[HSE06] InSb3Te6, sheet (remark: doubtful): E_vac − E_VBM = 5.29 eV
[r²SCAN] CsLaAl2Ge2 (space group Pmm2) (remark: doubtful: it includes the strain energy of another functional's geometry): formation energy from the elements = -0.26 eV per atom
[revPBE] kesterite-type Cu2HgSnS4: atomic volume = 22.7 Å3/atom
[PBEsol] V2CrTa3C6 (space group C2/m), +2.4% biaxial strain in the (100) plane: maximum first-shell bond length around chromium = 2.158 Å, (100) out-of-plane strain = -1.326 %
[LDA] intermetallic PdAg7 (space group No. 25): average DOS within approximately ±0.2 eV of the Fermi level = 0.293 states/eV per atom
[r²SCAN] ordered PbS0.5Se0.5 (space group No. 12), (001) in-plane biaxial strain of +3%: E_strained − E_unstrained = 15.22 meV per atom, mean biaxial stress (tension positive) = 2.838 GPa
[rev-vdW-DF2] calomel (HgCl): atomic volume = 27.6 Å3/atom; vs observed: volume = 27.35 Å³/atom (diffraction)
[SevenNet-0+D3(BJ) (machine-learned potential)] zirconium ruthenium nitride (ZrRuN2) (space group No. 166), +1.5% axial strain in the [11-20] direction: atomic volume = 10.6 Å3/atom
[r²SCAN] Ga2TeSe, sheet, +0.5% biaxial strain in its plane: computed lowest direct bandgap = 1.763 eV
[SCAN] Hg8S5Se3 (space group P3m1): computed band gap Eg = 0.00 eV
[PBE+D3(BJ)] 3R-NbSe2, (0001) in-plane biaxial strain of -1.5%: a = 3.365 Å, c-axis length = 18.67 Å, D_calc = 6.825 g cm⁻³, mean NN distance = 2.580 Å, shortest Nb nearest-neighbour distance = 2.578 Å, maximum first-shell bond length around niobium = 2.585 Å; vs observed: unstrained NbSe2 (3R, R3m): a = 3.45, c = 18.88 Å (phase reported at Nb excess x about 0.11); unstrained NbSe2 (hexagonal, P63/mmc): density = 6.3 g/cm³ (298 K)
[HSEsol] ordered W0.5Mo0.5Se2, sheet: CBM depth below vacuum = 3.62 eV
[PBEsol] In3Ga3N4As2 (space group No. 156), +1.5% axial strain in the [0001] direction: mean strain normal to the load axis = -0.449 %
[PBE] galena (PbS) (space group No. 225), pressurized to 3 GPa (remark: doubtful: the gap is so narrow that the bands may be inverted): hole effective mass (harmonic mean over directions) = 0.106 mₑ; vs observed: PbS (halite, Fm-3m) at ambient pressure: hole mass = 0.1 m_e (density-of-states)
[PBE] zeta phase FeZn13, (001) in-plane biaxial strain of +1%: magnetization M = 0.05 Bohr magnetons per atom
[PBE+D3] InGa3Se4 (space group Cm), +0.75% uniaxial strain along [100]: computed band gap Eg = 0.69 eV